MACE-MPA-0 (machine-learned potential) predicts that a neutral V_Ta center in RhTa in P4/nmm, tetragonal (32-atom cell, Rh-rich) has an energy of formation of 2.18 eV.
GGA-PBEsol predicts that a neutral V_F center (next to 1 Hg and 2 Li) in HgLi₂HF₆ in C2/m, monoclinic (30-atom cell) has a N(E) within ~0.4 eV of EF of 0.188 states/eV per atom.
BLYP gives the (100) surface of Ni2AuZn in I-4m2 (5.6 Å film) a N(E) within ~0.2 eV of EF of 1.248 states/eV per atom.
N12 gives a neutral V_Rh center in Cu₄RhTa in F4̄3m, cubic (24-atom cell, from the pure elements) (remark: doubtful: it includes the strain energy of another functional's geometry) an energy of formation of 3.92 eV.
r²SCAN+D3(BJ) gives a sheet of LuSbI6 in C2 (2 layers) a cleaving energy of 0.18 J/m^2.
OFR2 predicts that B1 ZrC has a N(E) within ~0.4 eV of EF of 0.152 states/eV per atom.
rVV10 predicts that a free-standing 2D crystal of Sn₂Ti₂NbS₁₀ in C2/m, monoclinic (2 layers) (remark: doubtful: the cells may differ in a second way, such as a distortion that only some of them made, so their differences needn't come from the stated change) has a N(E) within ~0.2 eV of EF of 0.157 states/eV per atom.
r²SCAN+SOC predicts that AgZrMg in P4/nmm, tetragonal has a N(E) within ~0.2 eV of EF of 0.338 states/eV per atom.
WC gives a (010)-oriented Cu₂SiTe₃ surface in Cc, monoclinic (18.7 Å film) (remark: doubtful: it includes the strain energy of another functional's geometry) an E_surf of 0.42 J/m^2.
GGA-PBEsol gives a (100)-oriented ordered Ge₀.₅Si₀.₅C surface in Ama2, orthorhombic (10.6 Å film) an E_vac − EF of 4.86 eV.
PET-OMat-S+D3(BJ) (machine-learned potential) gives I substituting for S in beta-GaS in P63/mmc (1 in 16) a ΔE_sub of 1.13 eV.
r²SCAN+D3(BJ)-ATM gives Nb₃B₄ in C2/m, monoclinic a N(E) within ~0.4 eV of EF of 0.285 states/eV per atom.
HISS predicts that the (0001) surface of BiF3 in P-3c1 (7.2 Å film) has a calculated minimum direct band gap of 6.914 eV.
PET-OMat-S (machine-learned potential) predicts that Sr₂Ba₄O₅N in P1, triclinic (middle pair) (remark: doubtful: the cell, or its vacuum, may be too small for this result) has a pair binding energy (negative = bound) of 0.018 eV.
MS-PBEl gives Ga₂CuPt₄La in R3̄m, rhombohedral a N(E) within ~0.4 eV of EF of 0.409 states/eV per atom.
Experiment gives CuCaSb (P63/mmc) a volume of 23.29 Å³/atom (diffraction). r²SCAN predicts that CuCaSb in P6₃/mmc, hexagonal has a mean atomic volume of 23.4 A^3/atom.
GGA-PBEsol gives a (101)-oriented Ti₄SiBi₂ surface in I4/mcm, tetragonal (8.9 Å film) an E_surf of 1.63 J/m^2.
PET-OMat-S (machine-learned potential) predicts that TiCuGeSi in P4/nmm has a mean atomic volume of 14.4 A^3/atom.
rev-vdW-DF2 gives Al₂ZnPtY in I4mm, tetragonal (remark: doubtful: it includes the strain energy of another functional's geometry) a ΔHf of -0.78 eV per atom.
MACE-MPA-0 (machine-learned potential) predicts that a (110)-oriented LaMgSi₂ surface in I4₁/amd, tetragonal (4.5 Å film) has an E_surf of 1.02 J/m^2.
HSE predicts that a (100)-oriented Ga₃RhLa surface in I4mm, tetragonal (4.3 Å film) (remark: doubtful: it includes the strain energy of another functional's geometry) has an E_surf of 1.25 J/m^2.
GGA-PBEsol predicts that the (010) surface of La2NiTiO6 in P21/c (8.3 Å film) has an E_surf of 1.16 J/m^2.
optB88-vdW gives CuIr₂La₂ in C2/m, monoclinic a N(E) within ~0.4 eV of EF of 0.611 states/eV per atom.
GGA-PBEsol predicts that a neutral V_Pt center (10-fold site) in SnPt₃La in P4mm, tetragonal (30-atom cell) has a N(E) within ~0.4 eV of EF of 0.435 states/eV per atom.
HSE predicts that a (001)-oriented film of HfIn₂O₅ (about 11 Å thick (on the ordered crystal's own axes), with Sc for the outermost In) has a VBM depth below vacuum of 6.27 eV.
GGA-PBEsol gives Pt4Co3NiGa4 in P-1 a ΔHf of -0.38 eV per atom.
PET-MAD-S 1.6+D3(BJ) (machine-learned potential) predicts that an As_Sb center (next to 3 Se and 3 Te) in Sb₂Se₂Te in R3m, rhombohedral (1 in 14) has a ΔE_sub of 0.41 eV.
DD-PBE0 predicts that VZnO₃ in Cmcm, orthorhombic has a magnetization M of 0.20 μ_B/atom.
rVV10 predicts that Co2AsTe2 in P63/mmc has a stiffness matrix element C33 of 60.64 GPa, a stiffness matrix element C44 of 25.70 GPa and a Voigt-Reuss-Hill Poisson ratio ν_VRH of 0.295.
r²SCAN+D3(BJ) gives Si substituting for B in Li2AlBS4 in I-4 (1 in 8) a ΔE_sub of 1.47 eV.
r²SCAN gives YGaSe2 in R-3m a calculated minimum direct band gap of 1.747 eV.
PET-OMat-S (machine-learned potential) predicts that TiK₂RbCl₆ in R3̄, rhombohedral has a ΘD (elastic) of 175.1 K.